Compound  Space group  Case  Functional  Remark  Result  measured
Mg2Y6N  Fm-3m, cubic  (001)-plane biaxial strain: -2.4%  PBEsol+D3(BJ)  -  volume 24.0 Å³/atom  -
Al8PAs5Sb2  R3m  -  hybrid DFT (HSE06)  -  volume 24.1 Å³/atom  -
chalcopyrite MgSiAs2  I-42d  +2.25% shear strain between [100] and [001]  GW (G0W0 from r²SCAN)  -  computed smallest direct gap 1.855 eV; median energy of the optical transitions 4.927 eV  unstrained MgSiAs2 (I-42d): band gap = 1.83 eV
ScGaAl2N4  C2/m  -  TASK  -  electron effective mass 0.53 m_e  -
AlBiS  Cmc21, orthorhombic  (001)-plane biaxial strain: -3%  vdW-DF  doubtful  energy relative to the unstrained cell 13.92 meV/atom  -
NaCuBi2O2S2  P-4m2, tetragonal  -  PBEsol+D3(BJ)  -  electron effective mass 0.22 m_e  -
CoRu5Sn6  C2/m, monoclinic  (001)-plane biaxial strain: +2.4%  DFT (r2SCAN)  doubtful: the cells may be in different spin or electronic states, so their differences needn't come from the stated change  density of states within about 0.4 eV of the Fermi level 0.584 states/eV per atom; spin polarisation near the Fermi level -41.87 %  -
GeSiC2  R3m  at 3 GPa  r²SCAN+rVV10  -  lattice constant a 2.886 Å; lattice constant c 38.66 Å; density 4.458 g/cm³; mean distance to the nearest neighbour 1.832 Å; shortest distance from C to its first shell of neighbours 1.498 Å; longest distance from C to its first shell of neighbours 1.871 Å  -
ScB12  Fm-3m  -  DFT-PBEsol  -  volume 7.7 Å³/atom  volume = 7.80 Å³/atom (diffraction)
LaNi7O12  Im-3, cubic  -  BEEF-vdW  -  magnetic moment 0.24 μB/atom  -
CuSnBi  P-43m, cubic  -  DFT (r2SCAN)  -  volume 24.3 Å³/atom  -
TaSn3S8  P-3m1, trigonal  -  rev-vdW-DF2  -  volume 22.1 Å³/atom  -
HfNb2In  P4/mmm, tetragonal  -  PET-OMat-S (machine-learned potential)  without LO-TO splitting  highest zone-center phonon 201 cm-1  -
SrRh2O6  P-31m, trigonal  -  TM  doubtful  volume 13.8 Å³/atom  -
C2H3P  Cmc21, orthorhombic  P = 4.5 GPa  r²SCAN+D3(BJ)  -  computed band gap 2.61 eV  -
NbO2  C2/m, monoclinic  -  revTPSS  doubtful: it includes the strain energy of another functional's geometry  energy relative to the I41/a structure 34.24 meV/atom  -